First-principles data

Formula  Symmetry  Case  expt.  Method  Mean atomic volume [A^3/atom]
orthorhombic PtRuTaTi  Pmmm  -  -  DFT (PBE)  15.7
rhombohedral AsB2N  R3m  -  -  PET-OMat-S (machine-learned potential)  9.9
monoclinic AlGa3O6  Cm  +1.6% [010] uniaxial strain  -  GFN1-xTB (tight binding)  11.1
In4Te2SeS  P3m1  -  -  PBE+D3(BJ)  31.6
cuprite (Cu2O)  -  -  volume = 12.97 Å³/atom (diffraction)  optB88-vdW  13.3
monoclinic CaCr2GeO6  Cc  -  -  PBE+U  11.5
cubic MnSe2  Pa-3  -  -  DFT (PBEsol)  16.2
cubic Cl3Cu4I  P-43m  (111) plane strained biaxially by -3%  -  optB88-vdW  21.1
γ-Ge3N4  Fd-3m  (001) plane strained biaxially by -1.5%  -  PBE+D3(BJ)  10.1
monoclinic GaInSeTe  P2/m  -1.6% [001] uniaxial strain  -  r2SCAN meta-GGA  25.6
trigonal B2GaN4Sc  P3m1  -  -  rev-vdW-DF2  9.2
monoclinic CrMo5N6  C2/m  (001) plane strained biaxially by -3%  -  DFT (PBEsol)  9.1